First-principles data

formula	symmetry	system	experiment	method	calculated band gap [eV]
CsHgBr₃	#221	-	CsHgBr3 (trigonal noncentrosymmetric, P32): band gap 3.0 eV (powder, UV-vis diffuse reflectance)	PBE+D3(BJ)	0.00
LiIrAl₂	#225	on the lattice of LiIrGa2	-	GGA-PBEsol	0.00
cubic magnesium stannide	-	on the lattice of Mg2Pb	unstrained Mg2Sn (antifluorite, Fm-3m): band gap 0.32 eV	GGA-PBEsol	0.00
LaCu₂Si₂	#139	-	band gap 0 eV (ThCr2Si2 type, a metal, no gap)	r²SCAN	0.00
cubic boron arsenide	#216	+3% biaxial strain in the (001) plane, other dimensions held	unstrained BAs (zincblende, F-43m): band gap 1.82 eV	PBE0@PBE	2.07
PbBe₂P₂	#164	-	-	LAK	0.00
SiGe	#166	-	Si0.5Ge0.5 (alloy, amorphous): optical gap 1.43 eV (film, hydrogenated a-Si,Ge:H, about 50 at.% Ge, magnetron sputtered, Tauc plot)	r²SCAN	0.63
GaScN₂	#160	-	-	GGA-PBE	2.02
hcp scandium	-	-	band gap 0 eV (a metal, no gap)	MS2	0.00
antifluorite Na2Se	Fm-3m	+1% biaxial strain in the (110) plane	-	r²SCAN	2.59
Na₄Br₃Cl	#221	-	-	GGA-PBE	4.39
hexagonal diamond Sn	P63/mmc	-	Sn (Fd-3m): band gap 0 eV (at an unstated temperature)	PW91	0.00
half-Heusler TiNiGe	#216	at 6 GPa	-	GW (G0W0 from PBE)	1.00
rhombohedral barium titanate	#160	at 7.5 GPa	BaTiO3 (P4mm) at ambient pressure: band gap 3.55 eV (polycrystal, optical band gap)	GW (G0W0 from LDA)	3.42
CaPb	#123	-	-	r²SCAN	0.00
NaO4Re	I41/a	on the lattice of NaO4I	-	r²SCAN	3.94
cubic potassium tantalate	-	-	band gap 3.5 eV (powder, diffuse reflectance)	PBE0@PBE	4.60
Zn₂SSe	#115	+4.5% biaxial strain in the (001) plane, other dimensions held	-	GW (G0W0 from PBE)	2.20
K2Te	Fm-3m	-	-	HSE06@PBE	2.97
Ti₃CN₂	#164	-	-	GGA-PBEsol	0.00
MgCNi₃	#221	+2% biaxial strain in the (001) plane	unstrained MgCNi3 (Pm-3m): band gap 0 eV (a metal, no gap)	PW91	0.00
GaAlN₂	#156	+3% biaxial strain in the (0001) plane, other dimensions held	-	GGA-PBEsol	2.38
TiNbSiGe	#35	-	-	r²SCAN	0.00
rutile zinc fluoride	#136	-	band gap 7.0 eV	HSE	6.07
MgMoN2	P63/mmc	+1% biaxial strain in the (0001) plane	-	HSE06@PBE	1.13
hcp K	P63/mmc	-	K (Im-3m): band gap 0 eV (a metal, no gap)	PBE+D4	0.00
ScAgSe₂	#164	+1.5% biaxial strain in the (0001) plane, other dimensions held	-	rev-vdW-DF2	0.73
AuSn₃	#221	-	-	GGA-PBE	0.00
Al₂PSb	#156	at 2 GPa	-	r2SCAN+D4	0.80
B2 LuAu	#221	+3% biaxial strain in the (001) plane, other dimensions held	unstrained LuAu (CsCl type, Pm-3m): band gap 0 eV (a metal, no gap)	r²SCAN	0.00
alpha-boron	-	at 5 GPa	B (phase not stated) at ambient pressure: band gap 1.55 eV (298 K)	HSE06@PBE	1.76
CdZnTe2	R3m	-	-	HSE06@PBE	1.53